Crystal	Symmetry	Case	Theory	Result	observed
cubic barium titanium oxide	-	+2% [001] uniaxial strain, lateral dimensions fixed	hybrid DFT (HSE06)	computed direct band gap 3.239 eV	unstrained BaTiO3 (Pm-3m): band gap = 3.41 eV (thermal gap from high-temperature equilibrium conductivity (above 600 C), conductivity minimum vs PO2)
monoclinic Zn3P2O8	C2/c	under uniaxial strain of -1.2% in the [001] direction	DFT (PBE)	mean atomic volume 13.7 Å³/atom	unstrained Zn3P2O8 (C2/c): volume = 12.80 Å³/atom (diffraction)
SnTiZrSe6	-	two-dimensional crystal, isotropic in-plane strain of -1.2%	DFT (r2SCAN)	ionisation energy 5.90 eV	-
Cs2SiSe3	C2/m	+1.8% shear strain between [001] and [010]	PBE+D3(BJ)	computed direct band gap 2.200 eV	-
monoclinic Cr4Sm3LaO12	Pm	-	PBE+U	formation energy -3.18 eV atom⁻¹	-
trigonal SnVS2Se2	P3m1	under biaxial strain of +0.8% in the (0001) plane	PBE+D3(BJ)	unit-cell parameter a 3.583 Å; cell length c 11.43 Å; crystallographic density D_x 5.120 g cm⁻³; average distance from each atom to its closest neighbor 2.527 Å; smallest first-neighbour distance of selenium 2.565 Å; distance from selenium to the furthest atom in its first coordination sphere 2.657 Å	-
trigonal MoW2	P-3m1	under biaxial strain of +3% in the (0001) plane	DFT (PBE)	lowest q = 0 optical phonon frequency ν_opt (minus sign if imaginary) 141.1 cm^-1	-
zinc-blende AlP	F-43m	-	DFT (PBE)	electron effective mass 0.33 m_e	-
Mo3Ir	Pm-3n	+0.75% biaxial strain in the (110) plane	DFT (PBEsol)	computed E_gap 0.00 eV	unstrained Mo3Ir (Pm-3n): band gap = 0 eV (a metal, no gap)
Pd2GeSi	Pmn21	-0.75% biaxial strain in the (001) plane	DFT (r2SCAN)	unit-cell parameter a 3.437 Å; lattice constant b 5.706 Å; cell length c 6.263 Å; crystallographic density D_x 8.478 g cm⁻³; average distance from each atom to its closest neighbor 2.468 Å; smallest first-neighbour distance of germanium 2.506 Å	-
rhombohedral VTiO3	R3c	under biaxial strain of -2% in the (10-10) plane	DFT (r2SCAN)	magnetic moment per atom 0.00 μ_B/atom	-
L12 Ga3Sc	-	-	PET-OMat-S (machine-learned potential)	bulk elastic modulus 72 GPa	-
WC-type niobium mononitride	-	(0001) biaxial strain, ε_∥ = +2%, ε_⊥ = 0	rSCAN	density of electronic states g(E) within roughly 0.2 eV on either side of the Fermi level 0.090 states/eV per atom	-
rhombohedral PbSb2Te4	R-3m	under biaxial strain of +3% in the (0001) plane	LAK	computed direct band gap 0.366 eV	-
orthorhombic Be3HgCdSe5	Imm2	-	DFT (PBE)	unit-cell parameter a 3.873 Å; lattice constant b 3.874 Å; cell length c 29.09 Å; crystallographic density D_x 5.592 g cm⁻³; average distance from each atom to its closest neighbor 2.355 Å; smallest first-neighbour distance of mercury 2.669 Å	-
tetragonal aluminium tantalate	P-4m2	under an applied pressure of 4.5 GPa	DFT (PBEsol)	unit-cell parameter a 3.369 Å; cell length c 5.051 Å; crystallographic density D_x 7.878 g cm⁻³; average distance from each atom to its closest neighbor 1.905 Å; smallest first-neighbour distance of oxygen 1.902 Å; distance from oxygen to the furthest atom in its first coordination sphere 1.907 Å	AlTaO4 (alumotantite, Pbcn) at ambient pressure: density = 7.47 g/cm³